Simulation summary

Task: estimate the PET-OMat-S (machine-learned potential) result for Sc4RuCo (I422).
Answer: volume 19.4 Å³/atom

Q: What does MACE-MPA-0 (machine-learned potential) give for Sc₆Ru₄FeCo (P4/mmm) (superlattice with a 2 + 2 repeat)?
A: The volume is 16.3 Å³/atom.

Q: What does GGA-PBEsol give for Ta₂RhAuCo₂Cd₂ (P4̄m2) (superlattice with a 1 + 1 repeat)?
A: The volume is 15.2 Å³/atom.

Q: What does r²SCAN give for CV₂ (P3̄m1) (remark: doubtful: the average over energy may be far from the value at the Fermi level itself, and can even change the other way)?
A: The density of states within about 0.4 eV of the Fermi level is 0.525 states/eV per atom.

Q: What does LAK give for Fe3Ru (P63/mmc)?
A: The calculated band gap is 0.00 eV.

Task: estimate the GGA-PBEsol result for FePtNi₂ (I4̄m2).
Answer: volume 11.9 Å³/atom

Task: estimate the r²SCAN+D3(BJ) result for GeSeS (Pc) (superlattice with a 1 + 1 repeat).
Answer: formation energy -0.37 eV/atom

Q: What does MACE-MPA-0 (machine-learned potential) give for CrP (P6₃/mmc)?
A: The volume is 12.4 Å³/atom.
As measured, CrP (Pnma) has a volume of 12.47 Å³/atom (diffraction).